Na3Y3(BO3)4 (P63mc): theory against experiment

### Volume
| source | value | notes |
|---|---|---|
| r²SCAN+rVV10 | 13.51 Å³/atom | calculated |
| r²SCAN | 13.64 Å³/atom | calculated |
| measured | 13.59 Å³/atom | 293 K, diffraction |